formula & symmetry & case & theory & remark & result & measured \\
\hline
potarite (PdHg) & - & (1 1 0) surface plane, thickness t = 6.3 Å & DFT (LDA) & - & ⟨d$_{NN}$⟩ 2.751 Å; z$_{max}$ − z$_{min}$ of the slab's atomic positions 4.524 Å; closest atom–atom distance 2.683 Å & - \\
Ag$_2$Nb$_4$O$_{11}$ & R3c & N incorporated on the O sublattice (site 5 of 5), 1 of 22 replaced & DFT (PBEsol) & - & total spin moment per cell 1 μ_B; maximum local spin moment 0.265 μ_B & - \\
ZrGeO$_4$ (zirconium germanate) & Cmmm & - & DFT (PBE) & - & enthalpy of formation -2.41 eV per atom & - \\
BiSbSeTe2 & P2/m & - & MS2 & doubtful: it includes the strain energy of another functional's geometry & enthalpy of formation -0.22 eV per atom & - \\
Si (silicon) & Ia$\bar{3}$ & (1 1 0) surface plane, H-capped slab of thickness 9.4 Å & DFT (PBEsol) & - & IP 4.49 eV & - \\
MgO (magnesium oxide) & F$\bar{4}$3m & - & DFT (r2SCAN) & - & volume per atom 11.8 Å3/atom & MgO (Fm-3m): volume 9.34 Å³/atom (300 K, diffraction) \\
2H-tantalum diselenide & - & neutral interstitial O atom, periodic cell with 24 atoms & r2SCAN+D3(BJ) & - & electronic density of states near the Fermi level (within about 0.4 eV) 0.405 states/eV per atom & - \\
PaBr$_4$ (protactinium tetrabromide) & I4$_1$/amd & (1 0 1) surface plane, thickness t = 5.9 Å & DFT (PBEsol) & - & net spin moment 0.20 Bohr magnetons per atom & - \\